{"formula": "InFe2GaO6", "sg": "P-3m1", "case": "+0.75% biaxial strain in the (10-10) plane", "xc": "MACE-MPA-0 (machine-learned potential)", "strain energy per atom [meV atom⁻¹]": 0.680, "average in-plane normal stress (+ tensile, − compressive) [GPa]": 1.237}
{"formula": "cubic SRO", "sg": "Pm-3m", "case": "at 5 GPa", "xc": "SevenNet-l3i5 (machine-learned potential)", "cell volume per atom [Å³ per atom]": 12.3, "experiment": "SrRuO3 (Pnma) at ambient pressure: volume = 12.08 Å³/atom (diffraction)"}
{"formula": "Li3In intermetallic", "sg": "I4/mmm", "xc": "PBEsol", "cell volume per atom [Å³ per atom]": 17.9}
{"formula": "Li2GaAlO4", "sg": "C2/m", "xc": "HSE06@PBE", "computed band-gap energy [eV]": 6.58}